As measured, Bi2Te3 (rhombohedral tetradymite, R-3m) has a band gap of 0.14 eV (film, 10 layers, 300 K, ARPES). Within PBEsol0, a 2D form of Bi2Te3 (space group R-3m) (1 ML) is found to have a theoretical Eg of 2.09 eV.
Rb2S3(100) surface (space group Cmc2_1) (11.0 Å thick film) was studied in PBE, where its theoretical direct band gap equals 1.401 eV.
Within rev-vdW-DF2, Mo3Se5Te (space group Cm) is found to have an average volume per atom of 21.5 Å3/atom.
N-site S (S_N) (site 2 of 2) in beta-Si3N4 (space group P6_3/m) (1 out of 16) was studied in PBEsol, where its substitutional energy equals 5.19 eV.
Experimentally, Co2FeSi (Fm-3m) has a = 5.64 Å (bulk). Within PBE, Heusler Co2FeSi is found to have an a-axis lattice constant of 5.627 Å.
Within PET-OMat-S (machine-learned potential), GaSb is found to have an average volume per atom of 30.0 Å3/atom.
Ca3S2Se(11-20) surface (space group P-6m2) (8.0 Å thick film) was studied in PBEsol, where its IP equals 4.63 eV.
MgGeAsP (space group I2_12_12_1) was studied in PBE+D3(BJ) (remark: doubtful: it includes the strain energy of another functional's geometry), where its formation enthalpy equals -0.25 eV atom⁻¹.
YScTa2O8 (space group P2) was studied in PBEsol, where its average volume per atom equals 12.1 Å3/atom.
Na2CoRuO4 (space group C2/m) was studied in r2SCAN, where its largest atomic spin magnetic moment equals 2.694 Bohr magnetons.
ScAl4GaN6 (space group Cm) was studied in r2SCAN (remark: doubtful: it includes the strain energy of another functional's geometry), where its formation enthalpy equals -1.33 eV atom⁻¹.
Within PBEsol, a neutral N interstitial defect (N_i) in tetragonal WSi2 (biaxial ε∥ = -1.2% on (001), 27 atoms/cell) is found to have a density of states N(E) averaged over approximately EF ± 0.4 eV of 0.152 states/eV per atom.
The (100) surface of epsilon-Ti2N (space group P42/mnm) (5.0 Å film) was studied in PBE, where its E_vac − EF equals 3.34 eV.
BaSrTiSnO6(100) surface (space group I-4) (11.3 Å thick film) was studied in PBEsol, where its E_surf equals 1.13 J/m^2.
Within HSE06, B2Te5(100) surface (space group I4/m) (7.6 Å thick film) is found to have an electron affinity (EA) of 3.85 eV.
Within AM05, Mg3ZnSSeTe2 (space group Pm) is found to have an average volume per atom of 28.2 Å3/atom.
zinc blende SiGe (space group F-43m) was studied in PBEsol, where its average volume per atom equals 21.2 Å3/atom.
A neutral N self-interstitial (N_i) in AlN (periodic cell with 36 atoms) was studied in PBEsol, where its total magnetic moment per cell equals 1 Bohr magnetons and its largest atomic spin magnetic moment equals 0.280 Bohr magnetons.
Cr3Si-type Mo3Al was studied in RPBE, where its density of states N(E) averaged over approximately EF ± 0.4 eV equals 0.450 states/eV per atom.
Within PBE, a neutral Ge vacancy (V_Ge) (next to 3 Ge and 1 Si) in Sn3SiGe4 (space group Cm) (32-atom supercell, -0.5% in-plane biaxial strain, (11-20)-oriented in the ordered crystal's frame) is found to have a mean outward displacement of first-shell atoms from the defect site of -0.323 Å and a maximum host-atom displacement of 0.669 Å.
Within AM05, Ge substituting for Ga (site 1 of 2) in InGa2Al3N6 (space group P3m1) (1 in 6) (remark: doubtful) is found to have a total magnetic moment per cell of 0.001 Bohr magnetons and a largest atomic spin magnetic moment of 0.000 Bohr magnetons.
Within PET-OMat-S (machine-learned potential), Sn4Hf3GeN8 (space group Pm) is found to have a vt (polycrystal) of 2.229 km/s and an elastic-constant Debye temperature TD of 290.4 K.
ZrTi3Si8 (space group Amm2) was studied in PBEsol, where its density of states N(E) averaged over approximately EF ± 0.4 eV equals 0.285 states/eV per atom.
Within PBE, WReS2TeSe (space group Pm) (remark: doubtful: it includes the strain energy of another functional's geometry) is found to have a mixing energy relative to WReS2Se2 and WReS2Te2 in the Pm structure of -4.287 meV per atom.